Task: estimate the DFT-HSE06 result for LaGaB2O6 (R-3) (on the lattice of YGaB2O6).
Answer: computed min. direct gap 7.352 eV

Q: What does DFT-PBEsol give for Cs2HgS2 (C2/m)?
A: The computed min. direct gap is 2.064 eV.

Task: estimate the DFT-HSE06 result for In2GaAl2As5 (I-4m2).
Answer: computed min. direct gap 1.385 eV

Q: What does DD-r2SCANH give for UN2O4Br4 (P-1)?
A: The computed min. direct gap is 3.061 eV.

Task: estimate the TASK result for C7H10O5 (P1) (at 2 GPa).
Answer: computed min. direct gap 5.899 eV

Task: estimate the DFT-HSE06 result for AgSc4AlSe8 (P-42m).
Answer: computed min. direct gap 2.608 eV

Task: estimate the DFT-HSE06 result for CuAgSiSSe2 (P21).
Answer: computed min. direct gap 2.229 eV and median of the optical transition energies 6.095 eV

In experiments on unstrained Sr3SiO (Pnma), the band gap is 0.84 eV (powder, diffuse reflectance).
Q: What does DFT-HSE06 give for Sr3SiO (Imma) (-0.5% biaxial strain in the (100) plane)?
A: The computed min. direct gap is 0.607 eV, the total energy per atom referenced to zero strain is 0.535 meV per atom and the average in-plane normal stress (+ tensile, − compressive) is -0.604 GPa.

Q: What does PBE0 give for RuO4 (ruthenium tetraoxide) (C2/c)?
A: The computed min. direct gap is 4.305 eV.

Experiment gives BiNbO4 (P-1) an optical gap of 3.36 eV (at an unstated temperature, by diffuse reflectance, on a polycrystal).
Task: estimate the DFT-HSE06 result for BiNbO4 (bismuth orthoniobate) (C2/c).
Answer: computed min. direct gap 3.836 eV and median of the optical transition energies 7.549 eV

Q: What does DFT (LDA) give for C6H4ClN3 (P-1) (at 1 GPa)?
A: The computed min. direct gap is 2.704 eV.

Task: estimate the DFT-HSE06 result for Bi2InS4Cl (C2/m).
Answer: computed min. direct gap 2.531 eV